Experimentally, unstrained ScVO4 (I41/amd) has an optical gap of 3.49 eV (77 K, lowest band of the luminescence excitation spectrum).
Q: What does DFT (LDA) give for scheelite-type ScVO4 (I41/a) (-2% biaxial strain in the (110) plane)?
A: The theoretical min. direct gap is 2.016 eV.